With PBE+D3(BJ), we obtain for rhombohedral WS2 (+2% strain applied along the [0001] axis) a hole effective mass (harmonic mean over directions) of 0.683 m₀, an E_strain of 0.970 meV per atom and a σ (uniaxial, tension positive) of 0.995 GPa. In experiments on WS2 (single layer, P63/mmc), the hole mass is 0.4 m_e (monolayer, film, 110 K, ARPES).
With DFT (PBEsol), we obtain for hexagonal La2O3 in P-3m1 (+1.5% biaxial strain in the (0001) plane) a hole effective mass (harmonic mean over directions) of 1.706 m₀, an E_strain of 4.866 meV per atom and an average in-plane stress (tensile positive) of 3.303 GPa.